Calculated properties

r2SCAN meta-GGA run on NaTiSe2 (#166) finished: average volume per atom = 21.2 A^3/atom
r2SCAN meta-GGA run on YNi2C2 (P4/nmm) finished: average volume per atom = 11.8 A^3/atom
r2SCAN meta-GGA run on Fe3ReO8 (#1) finished: average volume per atom = 18.8 A^3/atom
r2SCAN meta-GGA run on Ba2PdMoTe4 (#132) finished: average volume per atom = 33.0 A^3/atom
r2SCAN meta-GGA run on CaVO3F (#190) finished: average volume per atom = 12.8 A^3/atom
r2SCAN meta-GGA run on ZrO2 (#205) finished: average volume per atom = 11.7 A^3/atom [measured: ZrO2 (P21/c): volume = 11.74 Å³/atom (diffraction)]
r2SCANh run on CdMn3S4 (#156) finished: average volume per atom = 22.8 A^3/atom
r2SCAN+rVV10 run on α-AgGaO2 finished: average volume per atom = 11.8 A^3/atom [measured: AgGaO2 (Pna21): volume = 13.59 Å³/atom (293 K, diffraction)]
r2SCAN+rVV10 run on GeNbSbO5 (#1) finished: average volume per atom = 13.1 A^3/atom
r2SCAN meta-GGA run on Sc2TiSi (#86) finished: average volume per atom = 19.9 A^3/atom
DFT (PBEsol) run on ThCoSn (#189) finished: average volume per atom = 20.4 A^3/atom
r2SCAN+U run on ZnV3O6 (#7) finished: average volume per atom = 10.2 A^3/atom
r2SCAN meta-GGA run on ZrNb2C2 (#71) finished: average volume per atom = 14.2 A^3/atom
r2SCANh run on BaO (F-43m) finished: average volume per atom = 25.9 A^3/atom
r2SCAN meta-GGA run on Cu2NiIn (#225) finished: average volume per atom = 13.4 A^3/atom
r2SCAN meta-GGA run on Sc3B (P-6m2) finished: average volume per atom = 19.0 A^3/atom